Sn3S4TeSe [P3m1] by PBE+D3 => volume per atom 25.4 A^3/atom
Ba$_{2}$F$_{2}$BrCl [P4mm, no. 99], Se substituting for Cl (SeCl), 1 in 4 by DFT-PBEsol (remark: doubtful) => maximum spin magnetic moment on a single atom 0.340 μ_B
Ti$_{2}$SiGe$_{3}$(100) [C2, no. 5], 4.3 Å film by DFT-r2SCAN (remark: doubtful: it includes the strain energy of another functional's geometry) => surface energy σ 1.23 J m⁻²
GaAlSb2 [R3m] by HSE06@PBE => calculated smallest valence-to-conduction band gap at the same k-point 1.024 eV
Hf$_{5}$ZrAl$_{2}$N$_{2}$ [Cm, no. 8], neutral Hf vacancy defect (VHf) (site 2 of 5), 30-atom cell by DFT-PBEsol => largest displacement magnitude among host-lattice atoms 0.163 Å
Mg5Ge [R32], neutral Mg vacancy (next to 2 Ge and 10 Mg), 24-atom cell, Mg-rich by PET-OMat-S (machine-learned potential) => E$_{f}$ 0.62 eV
CuPt-ordered InGaAs$_{2}$ [R3m, no. 160], neutral As on the In site (AsIn), 28-atom cell, from the pure elements by PBE+D3 (remark: doubtful: it includes the strain energy of another functional's geometry) => E$_{f}$ 1.19 eV
AlIn3S6 [R3], Sn substituting for Al, 1 in 4 by DFT-PBEsol (remark: doubtful: the moment doesn't fit the electron count, so bands are partly filled on this k-mesh) => calculated largest E$_{g}$ near the Fermi energy 0.518 eV, calculated HOMO-LUMO gap 0.000 eV
TiMoS$_{4}$ [P$\bar{6}$m2, no. 187] by DFT (LDA) => D(E) averaged from about 0.4 eV below to about 0.4 eV above E$_{F}$ 0.236 states/eV per atom
NaLaZnCd$_{3}$P$_{4}$ [Pm, no. 6] by DFT-PBEsol => mass density 5.295 g/cm3, mean nearest-neighbor separation 2.619 Å, unit cell dimension a 7.008 Å, lattice constant b 4.206 Å, unit cell dimension c 7.325 Å, angle β between the conventional lattice vectors a and c 90.37 °
zinc blende SnGe(110), 8.8 Å film, hydrogen-capped by PET-OMAD-S (machine-learned potential) => E$_{surf}$ with the bulk solid and H$_{2}$ molecules as reference states 0.420 J m⁻²
HfZrO$_{4}$(100) [I$\bar{4}$m2, no. 119], 8.0 Å film by DFT-PBE => mean nearest-neighbor separation 2.005 Å, geometric slab thickness excluding atomic radii 6.312 Å, minimum atomic pair distance r$_{min}$ 1.939 Å
MoMnCo$_{2}$P$_{2}$ [Pmn2$_{1}$, no. 31] by DFT-PBEsol => formation energy -0.69 eV atom⁻¹
EuGe2-type CaSi2 [P-3m1], neutral Si vacancy, 27-atom cell by DFT-PBEsol => mean radial displacement of the defect's first coordination shell (positive outward) -0.478 Å, largest displacement magnitude among host-lattice atoms 0.488 Å
Mg$_{2}$ZnO$_{3}$ [P$\bar{3}$m1, no. 164] by HSEsol => calculated largest E$_{g}$ near the Fermi energy 3.883 eV, calculated HOMO-LUMO gap 3.883 eV
MgZnO2 [R3m], (11-20) surface, 4.9 Å film by HSE06@PBE => calculated smallest valence-to-conduction band gap at the same k-point 3.916 eV; vs expt.: MgZnO2 (alloy, P63mc): band gap 4.5 eV (film)